Task: estimate the r2SCAN result for tetragonal Mg4Ir3Zn in I4/mmm.
Answer: dNN(Mg–Ir) 2.66 Å and dNN(Mg–Zn) 2.73 Å

Q: What does r2SCAN give for tetragonal ZrRuPt2 in P4/mmm?
A: The density of states at the Fermi level is 0.62 per eV per atom.

Task: estimate the HSE06 result for monoclinic C10H12CuN8S2 in P21/c.
Answer: computed minimum direct band gap 3.24 eV

Q: What does r2SCAN+rVV10 give for hexagonal La3BiN in P63/mmc?
A: The N(EF) with SOC is 0.65 per eV per atom.

Q: What does r2SCAN+rVV10 give for triclinic C12H11NO2S in P-1?
A: The G-modulus is 4.5 GPa, the modulus of elasticity is 11.9 GPa, the Poisson's coefficient ν is 0.31, the volumetric mass density is 1.39 g/cm³, the B is 8.8 GPa and the universal elastic anisotropy (AU) is 11.

Q: What does r2SCAN give for monoclinic CaTe2O5 in P21/c?
A: The G-modulus is 18.6 GPa, the modulus of elasticity is 46.7 GPa, the Poisson's coefficient ν is 0.25, the volumetric mass density is 4.56 g/cm³, the B is 29.8 GPa and the universal elastic anisotropy (AU) is 1.7.

Task: estimate the r2SCAN result for Ti8PdSi2Sb4 in I-42m.
Answer: formation energy -0.71 eV/atom

Q: What does r2SCAN+rVV10 give for triclinic C20H24N6NiO4 in P-1?
A: The first-order pressure coefficient of the electronic gap is -17.8 meV/GPa, the computed dE_g/d ln V is 0.24 eV, the computed dE_g^dir/d ln V is 0.06 eV and the B is 13.3 GPa.

Task: estimate the r2SCAN result for Mn2PuS4 in Cmcm.
Answer: Mn spin moment magnitude (with SOC) 4.11 μB, Pu spin moment magnitude (with SOC) 4.46 μB and total ms (with SOC) 13.83 μB per formula unit

Q: What does r2SCAN+rVV10 give for triclinic C11H7NO2 in P-1?
A: The mean atomic volume is 9.7 Å³ per atom.
In experiments on it, the volume is 10.18 Å³/atom (123 K, diffraction).

Q: What does r2SCAN give for tetragonal La2Rh4ZnSb3 in P-4m2?
A: The principal EFG component Vzz at the La site is -1.84 ×10²¹ V/m², the EFG asymmetry parameter η at the La site is 0.10, the La quadrupolar coupling magnitude is 9.18 MHz, the max. NQR freq. (La) is 1.97 MHz, the principal EFG component Vzz at the Zn site is 2.54 ×10²¹ V/m² and the EFG asymmetry parameter η at the Zn site is 0.00.

Q: What does r2SCAN+U give for monoclinic Sn3MoF9 in Cc?
A: The Mo spin moment magnitude (with SOC) is 1.76 μB and the total ms (with SOC) is 3.00 μB per formula unit.